HSE06 hybrid DFT predicts that the (010) face of orthorhombic gallium(II) oxide (Immm) (4.0 Å thick film) has a calculated minimum vertical band gap of 3.729 eV.
r2SCAN+SOC predicts that the (110) face of orthorhombic HgZnSeTe (Pmn2_1) (7.7 Å thick film) has a calculated minimum vertical band gap of 1.620 eV.
HISS predicts that monoclinic PtSn2Nb2S10 (Cm) has a calculated minimum vertical band gap of 0.531 eV.
r2SCAN meta-GGA predicts that the (311) face of diamond cubic elemental silicon (6.6 Å thick hydrogen-passivated film) has a calculated minimum vertical band gap of 2.147 eV. In experiments on bulk Si (Fd-3m), the smallest direct gap is 3.4 eV (300 K).
HSE06 hybrid DFT predicts that tetragonal gallium orthoniobate (I4_1md) has a calculated minimum vertical band gap of 3.521 eV.
DFT (PBEsol) predicts that the (010) face of monoclinic Pb3SnSe2Te2 (Cm) (8.8 Å thick film) has a calculated minimum vertical band gap of 0.732 eV.
HSEsol predicts that an atomically thin sheet of orthorhombic ordered ZrS1.5Se0.5 (Pmn2_1) (4 layers thick) has a calculated minimum vertical band gap of 1.411 eV.
HSE12 gives the (001) face of monoclinic KNaZnO2 (C2/c) (4.4 Å thick film) a calculated minimum vertical band gap of 3.445 eV.
DFT (PBEsol) gives the (100) face of tetragonal Mg2AgGaSe4 (I-42m) (6.0 Å thick film) a calculated minimum vertical band gap of 1.472 eV.
BEEF-vdW gives tetragonal InAl2P2As (I-4m2) a calculated minimum vertical band gap of 1.892 eV.
DFT (PBEsol) gives B1 lead monotelluride a calculated minimum vertical band gap of 0.650 eV. In the lab, it shows a smallest direct gap of 0.32 eV (rocksalt, 300 K).
HISS predicts that the (111) face of cubic Cs2PoAt6 (Fm-3m) (6.9 Å thick film) has a calculated minimum vertical band gap of 2.391 eV.
r2SCAN meta-GGA gives the (100) surface of RbCuCl3 (I4/mmm) (13.6 Å film) a calculated minimum vertical band gap of 0.189 eV.
MS0 predicts that the (0001) surface of LaBiO3 (R-3) (9.9 Å film) has a calculated minimum vertical band gap of 1.593 eV.
HSE06 hybrid DFT predicts that the (010) face of monoclinic strontium yttrium tantalate (P2_1/c) (5.9 Å thick film) has a calculated minimum vertical band gap of 4.399 eV. Experiment gives bulk Sr2YTaO6 (P21/c) a band gap of 4.7 eV (powder, diffuse reflectance).
HISS gives the (010) face of orthorhombic In2Ga3AsSb4 (Imm2) (6.6 Å thick film) a calculated minimum vertical band gap of 0.672 eV.
TASK predicts that rhombohedral MgPb4S2Se3 (R3m) has a calculated minimum vertical band gap of 1.656 eV.
HSE06 hybrid DFT gives the (100) face of monoclinic ordered TlBr0.8I0.2 (C2/m) (6.8 Å thick film) a calculated minimum vertical band gap of 3.161 eV.
rVV10 predicts that an atomically thin sheet of monoclinic Sb4S2SeTe3 (Cm) (1 ML) has a calculated minimum vertical band gap of 0.972 eV.
HSE06 hybrid DFT predicts that tetragonal CdZn4S4Se (I-4m2) has a calculated minimum vertical band gap of 2.652 eV.
r2SCAN+D3(BJ)-ATM predicts that the (010) face of monoclinic In2Ga3As3Sb2 (Cm) (8.5 Å thick film) has a calculated minimum vertical band gap of 1.289 eV.
HISS predicts that cubic LiTaCoAl (F-43m) has a calculated minimum vertical band gap of 2.096 eV and a direction-averaged hole mass m_h (harmonic mean) of 0.427 mₑ.
HISS gives the (11-20) face of rhombohedral ordered Mg0.2Cd0.8Te (R3m) (9.2 Å thick film) a calculated minimum vertical band gap of 2.686 eV.
HISS gives the (10-10) face of rhombohedral InSbTe2 (R-3m) (6.4 Å thick film) a calculated minimum vertical band gap of 0.509 eV.